Rb2IBrF2 [Cmcm] / HSEsol / calculated energy gap 3.01 eV
Hf4Ti4C5 [R3m], Mo_Ti (3-fold site), x_Mo = 25% / mBEEF / density of states within about 0.4 eV of the Fermi energy 0.333 states/eV per atom
Ti4In2C (001) [I4_1/amd], 12.7 Å thick / HSE (remark: doubtful: it includes the strain energy of another functional's geometry) / surface formation energy 1.18 J/m2
WRu2Al (110) [P4/mmm], 8.4 Å thick / vdW-DF2 / vacuum work function 4.68 eV
Ti2V2C3 [C2/m] / r²SCAN / average distance from C to its 6 nearest neighbors 2.091 angstrom
Zr4PtCu (100) [I422], 13.3 Å thick / PET-MAD-S 1.6 (machine-learned potential) / surface formation energy 1.90 J/m2
Y4Sb3Bi [I4/mmm] / MACE-MPA-0 (machine-learned potential) / formation energy per atom -1.10 eV atom⁻¹
K2CdO2 (010) [Pbcn], 6.1 Å thick / r²SCAN (remark: doubtful: the cells may differ in a second way, such as a distortion that only some of them made, so their differences needn't come from the stated change) / calculated smallest direct gap 0.963 eV
Sc2RhGa3 (10-10) [P6_3/mmc], 13.6 Å thick / GGA-PBEsol / density of states within about 0.2 eV of the Fermi energy 0.562 states/eV per atom
Y2RuNi3P4 [P-4m2] / MS1 / density of states within about 0.4 eV of the Fermi energy 0.405 states/eV per atom
Sr2AgAl (010) [P2_1/m], 11.6 Å thick / DFT-LDA (remark: doubtful: it includes the strain energy of another functional's geometry) / surface formation energy 0.68 J/m2
ThCr2Si2-type SrRh2As2, Sn_As, substituted fraction x = 1/10 / r²SCAN / density of states within about 0.4 eV of the Fermi energy 0.626 states/eV per atom
Bi4Y3InO12 [P1] / r²SCAN / formation energy per atom -2.33 eV atom⁻¹
Fe11Si5 [Pm-3m] / DFT-LDA / density of states within about 0.4 eV of the Fermi energy 0.867 states/eV per atom / spin polarization around the Fermi energy 28.59 % / largest on-site spin moment 2.405 μ_B
NbW3Mo2 [P4/mmm] / WC (remark: doubtful: it includes the strain energy of another functional's geometry) / formation energy per atom -0.06 eV atom⁻¹
Sr4Mg3Ag (110) [P4/mmm], 5.7 Å thick / PET-OMAD-S (machine-learned potential) / surface formation energy 0.37 J/m2
CuZn2P2O8 (001) [P-1], 6.1 Å thick / r²SCAN / E_vac − E_CBM 6.13 eV
CoPdHf3Si4 [Cm] / PET-OMat-S (machine-learned potential) / polycrystalline shear modulus in the Voigt-Reuss-Hill approximation 65.29 GPa / isotropic Young's modulus in the Voigt–Reuss–Hill (VRH) scheme 172.3 GPa / highest Γ-point phonon frequency of the simulation cell 447.9 cm^-1 / alloy formation enthalpy from the C2/m parent compounds Co2Hf3Si4 and Pd2Hf3Si4 17.81 meV atom⁻¹ / ν_VRH 0.320 / isotropic aggregate VP 5.084 km/s
Zr3Ta2AlC2 (11-20) [P3m1], 7.9 Å thick / MGGAC / vacuum work function 3.27 eV
WC-type vanadium mononitride / PET-OMAD-S (machine-learned potential) / mean atomic volume 8.3 Å³/atom; vs experiment: VN (Fm-3m): volume 8.77 Å³/atom (diffraction)
Al8Si [I4/mmm] / r²SCAN (remark: doubtful) / density of states within about 0.2 eV of the Fermi energy 0.386 states/eV per atom
Ca6PdAu5 (010) [Cmmm], 7.5 Å thick / HISS (remark: doubtful) / density of states within about 0.2 eV of the Fermi energy 0.403 states/eV per atom
sulfuric anhydride [P2_1/c], Pd_S, substituted fraction x = 1/8 / r2SCAN+rVV10 (remark: doubtful: two programs disagree under rev-vdW-DF2) / mean distance between the dopant and its 2 nearest neighbours 1.805 angstrom
Ca2ZnO3 [Immm] / LDA+U / bulk modulus K 145 GPa